Calculated properties

## MgB₄ in Pnma, no. 62, on the r2SCAN structure
diffusion Monte Carlo results
cohesive energy per atom: 5.26 eV per atom

## alpha-Pt₂Si
PBEsol results
a: 3.932 Å
lattice parameter c: 5.934 Å
measured: a = 3.933, c = 5.91 Å (tetragonal)

## NdB4 in P4/mbm
revPBE results
formation energy per atom: -0.55 eV per atom
measured: formation enthalpy -266 kJ/mol (give or take 0.016, at 298 K)

## EuCdGeSe₄ in Ama2, no. 40
PBEsol results
remark: in its own antiferromagnetic order
magnetic moment per atom: 0.00 μ_B/atom

## O'3-NaNiO2 in C2/m
B3LYP results
stiffness matrix element C33: 212 GPa
stiffness matrix element C44: 64.3 GPa
stiffness matrix element C66: 92.4 GPa

## yellow-phase CsPbI₃
r²SCANh results
average volume per atom: 46.4 Å^3/atom
measured: volume 44.51 Å³/atom (295 K, diffraction)

## Fe3P in I-4
PBE results
magnetic moment per atom: 1.41 μ_B/atom
measured: saturation moment per atom 1.44 μB (saturation, extrapolated)

## GdVO4 in I41/amd
PBE+U results
a: 7.277 Å
lattice parameter c: 6.380 Å
measured: a = 7.213, c = 6.348 Å

## delta3-MoN
SCAN results
a: 5.720 Å
lattice parameter c: 5.641 Å
measured: a = 5.725, c = 5.608 Å (hexagonal, N superlattice)

## tetragonal CsO₂
revPBE+D3 results
average volume per atom: 25.0 Å^3/atom
measured: volume 24.55 Å³/atom (diffraction)

## 1T-ZrSe₂, on the r2SCAN+rVV10 structure
G0W0@r²SCAN results
calculated VBM–CBM gap: 1.21 eV
measured: band gap 1.2 eV

## GdFeO₃ in Pnma, no. 62
HSE06+D3 results
remark: without LO-TO splitting
ω_max(Γ): 688 cm^-1
measured: highest zone-centre phonon 640.5 cm⁻¹ (powder, 80 K, Raman)

## CsCuZrS₃ in Cmcm, no. 63
vdW-DF3-opt2 results
average volume per atom: 23.4 Å^3/atom

## CeNiC₂ in Amm2, no. 38
revTPSS results
average volume per atom: 12.8 Å^3/atom

## ferroelectric LiNbO3 in R3c
HSE06 results
shear modulus (isotropic average): 65.4 GPa
isotropic modulus of elasticity E: 165 GPa
Poisson's ratio (polycrystalline average): 0.261
stiffness matrix element C11: 205 GPa
stiffness matrix element C12: 61.0 GPa
stiffness matrix element C13: 66.0 GPa
measured: shear modulus 68 GPa, Young's modulus 170 GPa, Poisson's ratio 0.261 (trigonal, single crystal, 298 K, Hill average of single-crystal constants, adiabatic, ultrasonic pulse), C11 198.8 GPa (296 K, ultrasonic velocities), C12 54 GPa (trigonal, single crystal, 298 K, adiabatic), C13 75 GPa (single crystal, constant field)

## BaCu2GeS4 in P3121
r2SCAN results
formation energy per atom: -0.96 eV per atom